ZnPdP (F-43m, cubic) by HSE12s (remark: without LO-TO splitting) → highest optical phonon frequency at Γ 216 cm-1
Co3Pt6Ni2Pd (P-1, triclinic) by LDA → computed energy band gap 0.00 eV
CaAu2Al (P63/mmc) by LDA → DOS near EF (about ±0.2 eV) 0.382 states/eV per atom
K2ThI5Br (Cm) by rVV10 (remark: doubtful: the cell and its end members may not have kept one structure) → mixing energy relative to K2ThI6 and K2ThBr6 in the P-31m structure 0.697 meV per atom
Sn2PtS4Se2 (C2/m, monoclinic), +1% biaxial strain in (100), no Poisson relaxation by PET-OMat-S+D3(BJ) (machine-learned potential) → lowest zone-center optical phonon frequency (negative if imaginary) 55.43 cm-1
Tl2SnCd2Te4 (C2/m, monoclinic) by PBEsol → cell volume per atom 31.8 Å³/atom
KHCl2 (R-3m, rhombohedral) by HSE06 → computed smallest direct gap 6.607 eV
YScSi (P4/nmm) by PBEsol → C33 184.6 GPa, C44 50.18 GPa, directionally averaged bare plasma frequency 2.384 eV, free-carrier plasma energy in the ab plane 2.312 eV, Drude plasma energy ħω_p along the c axis 2.521 eV, directionally averaged resistivity–mean free path product 20.20 10⁻¹⁶ Ω m²
ZrTi3Mo6Cr2 (R3m, rhombohedral) by HSE06 → formation enthalpy 0.16 eV atom⁻¹
SrCaAg2Ni2Si4 (C222, orthorhombic) by PBEsol → DOS near EF (about ±0.2 eV) 0.527 states/eV per atom, VRH shear modulus G 47.59 GPa, VRH Young's modulus 123.3 GPa, Poisson's ratio (Voigt–Reuss–Hill average) 0.296, longitudinal sound speed in the polycrystalline material 5.452 km/s, transverse sound velocity vt of the polycrystalline aggregate 2.935 km/s
Rb2AuAgS2 (C2/m, monoclinic) by PBE0 → computed smallest direct gap 3.238 eV
Li2AgBiBr6 (R3, rhombohedral), +3% biaxial strain in (0001), no Poisson relaxation by r2SCAN → computed smallest direct gap 3.259 eV
CdZn7S6Se2 (P3m1, trigonal) by PBEsol (remark: without LO-TO splitting) → highest optical phonon frequency at Γ 340 cm-1
TaNi5 (Cmmm, orthorhombic), biaxially strained by -1.5% in the (001) plane by mBEEF → DOS near EF (about ±0.2 eV) 0.815 states/eV per atom
Ca6Mg2N (Fm-3m, cubic) by PET-OMAD-S (machine-learned potential) → bulk modulus K 25 GPa
TiNbVW (F-43m, cubic), biaxially strained by +0.75% in the (001) plane by r2SCAN → DOS near EF (about ±0.2 eV) 1.617 states/eV per atom, Fermi-surface average of vF 3.823 10⁵ m/s, strain energy per atom 1.362 meV per atom, direction-averaged in-plane stress σip (positive for tension) 1.851 GPa
Pt7Zn (Fm-3m, cubic) by PET-OMat-S (machine-learned potential) → lowest zone-center optical phonon frequency (negative if imaginary) 64.64 cm-1
Cd4Mg2STe5 (P3m1, trigonal) by PBEsol → formation enthalpy -0.58 eV atom⁻¹
InGaP2 (Cmmm), at 3 GPa by r²SCAN+D3(BJ) (remark: without LO-TO splitting) → highest optical phonon frequency at Γ 405 cm-1; vs observed: InGaP2 (alloy, F-43m) at ambient pressure: highest zone-centre phonon = 372 cm⁻¹ (infrared transmission)
Y4ScInN6 (Pm) by r2SCAN → harmonic mean of the directional hole effective masses 0.446 mₑ, Γ-point frequency of the computational cell's topmost phonon branch 611.0 cm-1, mixing energy relative to Sc5InN6 and Y5InN6 in the P2/m structure 31.16 meV per atom
Y2CuIn (P4/mmm, tetragonal) by BEEF-vdW → computed energy band gap 0.00 eV
CsMgSbBr6 (P312, trigonal), P = 6 GPa by PBEsol → cell volume per atom 29.7 Å³/atom
Pd8Te (I4/mmm, tetragonal), ε_[001] = -1%, uniaxial by PET-OMat-S (machine-learned potential) → cell volume per atom 15.9 Å³/atom
In3Ga3SSe5 (Cm, monoclinic), +1.5% biaxial strain in (001), no Poisson relaxation by HSE06+D3(BJ) → computed smallest direct gap 1.431 eV, strain energy per atom 2.681 meV per atom, direction-averaged in-plane stress σip (positive for tension) 1.068 GPa
ScZr2MgN (P4/mmm), +0.8% biaxial strain in the (001) plane by PBEsol (remark: without LO-TO splitting) → highest optical phonon frequency at Γ 537 cm-1
Na2CdGeTe2Se2 (C2, monoclinic) by LAK (remark: doubtful: it includes the strain energy of another functional's geometry) → formation enthalpy -0.67 eV atom⁻¹
Ca2VAsO7 (Cm, monoclinic) by mBEEF (remark: doubtful: the cell isn't fully relaxed) → cell volume per atom 15.0 Å³/atom
Zn4As2IBr (I-4, tetragonal), biaxially strained by +0.8% in the (100) plane by GLLB-SC → computed smallest direct gap 2.158 eV
ZnHgSn2O6 (R3, rhombohedral) by SevenNet-l3i5+D3(BJ) (machine-learned potential) → VRH shear modulus G 67.88 GPa, VRH Young's modulus 178.7 GPa, C11 283.1 GPa, C12 137.4 GPa, C13 109.0 GPa, C33 208.2 GPa
Rh6Cu3Sn2Si (Immm, orthorhombic) by r2SCAN → DOS near EF (about ±0.4 eV) 0.452 states/eV per atom, Γ-point frequency of the computational cell's topmost phonon branch 309.7 cm-1, mixing energy relative to Rh2CuSi and Rh2CuSn in the Fm-3m structure 1.646 meV per atom
TiIn (Pmma, orthorhombic) by TM → cell volume per atom 18.8 Å³/atom
TiSi2C3 (P3m1, trigonal) by PET-OMAD-S+D3(BJ) (machine-learned potential) → bulk modulus K 197 GPa